Simulation summary

According to r2SCAN+rVV10, NaSn(HPO4)F in Pnma has a mean atomic volume of 13 Å³/atom. When NaSn(HPO4)F (Pnma) is measured, the volume is 13.12 Å³/atom (diffraction).